Calculated properties

When TiRu$_3$Al$_2$ (space group P$\bar{3}$m1) is calculated with PW91, the formation energy is -0.73 eV atom⁻¹. When NaCl (Fm-3m) is measured, the highest zone-centre phonon is 164 cm⁻¹ (film, far-infrared transmission). When rock-salt NaCl (space group Fm-3m) (+0.75% biaxial strain in the (001) plane) is calculated with SevenNet-0+D3(BJ) (machine-learned potential) (remark: without LO-TO splitting), the ω$_{max}$(Γ) is 176 cm^-1. We ran DFT (PBE) on layered LiRhO$_2$ and found that its cell volume per atom is 9.7 Å³/atom. We ran DFT (PBEsol) on RhAl (space group P6$_3$/mmc) and found that its product of resistivity and electron mean free path in the ab plane is 8.848 10⁻¹⁶ Ω m², its ρ × λ parallel to the c axis is 5.656 10⁻¹⁶ Ω m², its Poisson's ratio (Hill) is 0.324, its v$_L$ (polycrystal) is 6.091 km s⁻¹, its aggregate shear-wave velocity V$_S$ is 3.110 km s⁻¹ and its elastic Debye temperature θ$_D$ is 432.9 K. When SrGaGeH (space group P3m1) (+3% biaxial strain in the (0001) plane) is calculated with DFT (PBEsol), the C$_{44}$ is 38.97 GPa, the total energy per atom referenced to zero strain is 14.69 meV/atom, the mean in-plane stress σ$_∥$ (positive = tensile) is 4.104 GPa, the Poisson's ratio (Hill) is 0.149, the v$_L$ (polycrystal) is 4.304 km s⁻¹ and the aggregate shear-wave velocity V$_S$ is 2.765 km s⁻¹. In the lab, unstrained Ti (P63/mmc) shows a plasma energy of 2.52 eV (Drude fit by eye to infrared optical constants). When Ti (space group Fm$\bar{3}$m) (under biaxial strain of -0.8% in the (111) plane) is calculated with DFT (r2SCAN), the D(E) averaged from about 0.2 eV below to about 0.2 eV above E$_F$ is 1.551 states/eV per atom, the mean carrier speed at the Fermi energy is 3.524 10⁵ m/s, the direction-averaged Drude plasma frequency is 5.720 eV, the Drude ħω_p (ab-plane component) is 5.702 eV, the Drude plasma frequency for light polarized along c is 5.757 eV and the direction-averaged resistivity scaling figure of merit (ρ$_{0λ}$) is 5.832 10⁻¹⁶ Ω m². When Al$_2$PSb (space group P3m1) (at a pressure of 2 GPa) is calculated with r2SCAN+D4, the orientationally averaged effective hole mass (harmonic average) is 0.284 m₀. We ran DFT (PBEsol) on ScGaN2 (space group R-3m) (remark: without LO-TO splitting) and found that its ω$_{max}$(Γ) is 639 cm^-1. When rock-salt LaS (under biaxial strain of -2.4% in the (001) plane) is calculated with DFT (PBE), the lowest optical-branch frequency at the BZ center (negative for an imaginary mode) is 241.6 cm^-1. In experiments on MgO (Fm-3m) at ambient pressure, the band gap is 7.7 eV (approximate). When MgO (at a pressure of 3 GPa) is calculated with LAK, the calculated electronic band gap is 6.13 eV. We ran DFT (PBEsol) on NiAs-type VP (space group P6$_3$/mmc) (remark: without LO-TO splitting) and found that its ω$_{max}$(Γ) is 426 cm^-1. When SrCd$_2$Ge$_2$ (space group I4/mmm) is calculated with DFT (LDA), the formation energy is -0.36 eV atom⁻¹.